Calculated properties

CoV (Pm-3m) by DFT-r2SCAN => incompressibility 210 GPa
MgScAlSe4 (Imma) by DFT-r2SCAN => incompressibility 69 GPa
TiCo2Pt (Fm-3m) by DFT-r2SCAN => incompressibility 177 GPa
Al2SiO5 (C2/c) by DFT-r2SCAN => incompressibility 256 GPa [experiment: Al2SiO5 (sillimanite, Pnma): bulk modulus 171 GPa (with K' = 4)]
FeSiO3 (Pbca) by r2SCAN+U => incompressibility 93 GPa [experiment: bulk modulus 101 GPa (295 K, Voigt-Reuss-Hill average of measured elastic constants)]
NbMn2Ga5 (P4/mmm) by DFT-r2SCAN => incompressibility 119 GPa
CrFeAl2 (Fm-3m) by DFT-r2SCAN => incompressibility 127 GPa
Th3SeS2 (P-3m1) by DFT-r2SCAN => incompressibility 116 GPa
epsilon-FeO2H (Pmn2_1) by r2SCAN+U => incompressibility 145 GPa [experiment: bulk modulus 142.8 GPa (powder, energy-dispersive XRD in a multi-anvil press)]
TiSc2N3 (I4/mmm) by DFT-r2SCAN => incompressibility 235 GPa
Mo3CrFe6Ge2 (P3m1) by DFT-r2SCAN => incompressibility 197 GPa
Nb5O6 (P4/mmm) by DFT-r2SCAN => incompressibility 190 GPa
antiperovskite Mn3InN (Pm-3m) by DFT-r2SCAN => incompressibility 102 GPa
Mn2BeF6 (C2/c) by r2SCAN+U => incompressibility 90 GPa
La8Ti5Tc3O28 (R-3m) by r2SCAN+U => incompressibility 175 GPa
Be2PtB2 (Aea2) by DFT-r2SCAN => incompressibility 218 GPa